mBJ run on Ta2O5 in C2/m, +4.5% shear, axes [001] and [010] finished: absorption edge at α = 10 μm⁻¹ = 5.122 eV, optical reflectance for 589 nm light = 7.937 %, refractive index n (λ = 589 nm) = 1.784, extinction coefficient k at 589 nm = 0.000, refractive index n (λ = 193 nm) = 2.040, extinction coefficient k at 193 nm = 0.522 [experiment: unstrained Ta2O5 (phase not stated): refractive index = 2.28 (at 400 nm)]
SevenNet-l3i5 (machine-learned potential) run on Fe3PtPdNi7 in Pmmm finished: mean atomic volume = 12 Å3/atom
HSEsol run on Nb3CrAl2C2 in P3m1 finished: mean atomic volume = 13 Å3/atom
LAK run on Tl3AsS3 in R3m, +0.8% biaxial strain parallel to (0001) finished: mean atomic volume = 30 Å3/atom [experiment: unstrained Tl3AsS3 (R3m): volume = 26.41 Å³/atom (diffraction)]
r2SCAN run on La2PtAuGa4Al8 in I4/mmm finished: N(E) within ~0.4 eV of EF = 0.216 states/eV per atom, Hill-averaged shear modulus GH = 60.65 GPa, Hill Young's modulus EH = 150.4 GPa, elastic stiffness c11 = 156.9 GPa, elastic stiffness c13 = 65.26 GPa, elastic stiffness c33 = 161.3 GPa
PBEsol run on ScZrP2 in R-3m finished: mean atomic volume = 18 Å3/atom
HSE06 run on BiO2 in P4_2/mnm, Imma input geometry (remark: doubtful: it includes the strain energy of another functional's geometry) finished: E − E_rutile = -0.64 meV/atom
PBEsol run on 4H-ZnS, +0.5% biaxial strain parallel to (11-20) finished: median optical transition energy = 6.133 eV, strain energy = 0.350 meV/atom, average in-plane stress (tensile positive) = 0.694 GPa